Q: What does SevenNet-0 (machine-learned potential) give for LiAu2ZnAl (P3m1)?
A: The heat of formation is -0.44 eV atom⁻¹.

Task: estimate the HSE result for rhombohedral HgTlAs$_3$O$_6$ (R3, No. 146) (remark: without LO-TO splitting).
Answer: maximum zone-center phonon frequency (no LO-TO splitting) 845 cm⁻¹

Q: What does AM05 give for delafossite silver aluminum oxide (R$\bar{3}$m, No. 166) (+0.75% isotropic strain within the (10$\bar{1}$0) plane)?
A: The computed direct band gap is 2.864 eV.

Q: What does PET-OMAD-S+D3(BJ) (machine-learned potential) give for tetragonal MgCdTe$_2$ (P$\bar{4}$m2, No. 115) (+1.2% isotropic strain within the (001) plane)?
A: The volume is 32.7 Å3/atom.

Task: estimate the WC result for MgHg2Te3 (P3m1).
Answer: computed bandgap 0.00 eV

Q: What does PET-OMAD-S (machine-learned potential) give for PdCuZn2 (P4/mmm)?
A: The heat of formation is -0.34 eV atom⁻¹.

Task: estimate the SCAN+rVV10 result for Cs2AuBr (R3m) (remark: doubtful).
Answer: reciprocal of the direction-averaged inverse hole effective mass 6.801 mₑ

Task: estimate the r²SCAN+rVV10 result for Ti2AlC (R-3m) (-1.5% biaxial strain in the (11-20) plane).
Answer: volume 13.5 Å3/atom

Task: estimate the HISS+SOC result for Pb2HfTiO6 (Imm2) (at 12 GPa) (remark: without LO-TO splitting).
Answer: maximum zone-center phonon frequency (no LO-TO splitting) 915 cm⁻¹

Task: estimate the MACE-MPA-0+D3(BJ) (machine-learned potential) result for M'-type lutetium tantalate.
Answer: heat of formation -3.52 eV atom⁻¹

Q: What does HSE give for hexagonal NbIrIn (P$\bar{6}$2m, No. 189)?
A: The electronic DOS in a window of about ±0.2 eV centered on the Fermi energy is 0.309 states/eV per atom.

Task: estimate the GGA-PBEsol result for rhombohedral Ca$_2$AsI (R$\bar{3}$m, No. 166) (same cell size and shape as Ca$_2$PI) (remark: without LO-TO splitting).
Answer: maximum zone-center phonon frequency (no LO-TO splitting) 242 cm⁻¹

Task: estimate the r²SCAN result for YSi (P21/m).
Answer: volume 21.7 Å3/atom

Task: estimate the HSE result for trigonal CsK$_2$Cl$_3$ (P$\bar{3}$m1, No. 164).
Answer: computed bandgap 6.23 eV

Q: What does HSE give for monoclinic Ga$_2$Al$_3$O$_8$ (C2/m, No. 12) (-2% isotropic strain within the (010) plane)?
A: The volume is 9.5 Å3/atom.

Task: estimate the DFT-LDA result for orthorhombic scandium vanadate (Cmcm, No. 63).
Answer: total energy with respect to the I41/a structure 34.74 meV/atom

Task: estimate the r²SCAN0 result for rhombohedral SrB$_2$PtO$_6$ (R$\bar{3}$, No. 148) (+3% (11$\bar{2}$0) biaxial strain, out-of-plane dimension fixed).
Answer: computed direct band gap 5.053 eV

Q: What does BEEF-vdW give for monoclinic Ba$_2$V$_3$O$_9$ (P2$_1$, No. 4) (+0.5% isotropic strain within the (001) plane)?
A: The highest spin magnetic moment among all atomic sites is 0.937 μ_B.

Task: estimate the r²SCAN result for hexagonal Zr$_3$Ti$_3$Si$_2$P (P$\bar{6}$2m, No. 189).
Answer: electronic DOS in a window of about ±0.2 eV centered on the Fermi energy 0.352 states/eV per atom

Q: What does PET-OMat-S (machine-learned potential) give for KHClI (Pm)?
A: The heat of formation is -1.13 eV atom⁻¹.

Q: What does r²SCAN+D3(BJ)-ATM+SOC give for tetragonal Hf$_3$TaCN$_3$ (P4/mmm, No. 123)?
A: The volume is 11.4 Å3/atom.

Q: What does rVV10 give for trigonal Sr$_2$CdI$_6$ (P$\bar{3}$1m, No. 162) (at p = 1.5 GPa)?
A: The computed direct band gap is 1.820 eV.

Q: What does r²SCAN+rVV10 give for monoclinic nickel phosphorus triselenide (C2/m, No. 12) (+1.2% isotropic strain within the (001) plane) (remark: not the ground state)?
A: The maximum distance from Se to its first-shell neighbors is 2.218 Å and the relative change in the (001) interplanar spacing is -0.521 %.

Task: estimate the HSE result for rhombohedral Ga$_5$Al$_2$SbAs$_6$ (R3m, No. 160) (uniaxial strain ∥ [11$\bar{2}$0]: +3%).
Answer: computed bandgap 0.38 eV

Q: What does HSE06+BSE give for monoclinic LuScGe$_2$O$_7$ (C2, No. 5) (same cell size and shape as LaScGe$_2$O$_7$)?
A: The 589 nm refractive index with excitonic contributions included is 1.978.

Task: estimate the GGA-PBEsol result for orthorhombic ScIn$_2$AlN$_4$ (Cmmm, No. 65).
Answer: heat of formation -0.66 eV atom⁻¹

Q: What does MACE-MPA-0 (machine-learned potential) give for tetragonal HfTiNbSn (P4mm, No. 99)?
A: The min. optical phonon freq. at Γ (imag. as negative) is 97.91 cm⁻¹.

Q: What does r²SCAN give for orthorhombic quicklime (Cmcm, No. 63) (remark: without LO-TO splitting)?
A: The maximum zone-center phonon frequency (no LO-TO splitting) is 495 cm⁻¹.
Experimentally, CaO (Fm-3m) has a highest zone-centre phonon of 311 cm⁻¹.

Q: What does DFT-LDA give for monoclinic KTlIn$_2$Cl$_4$ (P2/m, No. 10) (remark: doubtful: it includes the strain energy of another functional's geometry)?
A: The heat of formation is -1.18 eV atom⁻¹.

Q: What does MACE-MPA-0 (machine-learned potential) give for delta-Al$_3$Ni$_2$ (P$\bar{3}$m1, No. 164) (uniaxial ε_[11$\bar{2}$0] = -3%, ε$_⊥$ = 0) (remark: without LO-TO splitting)?
A: The maximum zone-center phonon frequency (no LO-TO splitting) is 383 cm⁻¹.

Task: estimate the DFT-LDA result for trigonal Ca$_2$CdZn$_3$Te$_6$ (P3m1, No. 156).
Answer: reciprocal of the direction-averaged inverse hole effective mass 0.297 mₑ

Task: estimate the optPBE-vdW result for rhombohedral MnCdSe$_2$ (R$\bar{3}$m, No. 166) (same cell size and shape as MnHgSe$_2$).
Answer: magnetic moment per atom 0.73 μ_B/atom